CaPd2AsP3 [Imm2], +1.2% equibiaxial strain in (001) by HSE12 → E_strained − E_unstrained 3.282 meV/atom, average in-plane stress (tensile positive) 2.216 GPa
intermetallic Ni3InSn2 [P6/mmm], -3% equibiaxial strain in (0001) by HSE06 → lowest Γ-point phonon frequency excluding acoustic modes (imaginary reported as negative) 78.54 cm-1
ordered Cd0.25Zn0.75S [P-4m2] by evGW0@r²SCAN → calculated direct gap Eg,dir 3.156 eV; vs observed: Cd0.25Zn0.75S (alloy, P63mc): band gap = 3.2 eV (film, optical absorption)
Ga4AlNAs4 [R3m] by r2SCAN → enthalpy of formation -0.36 eV atom⁻¹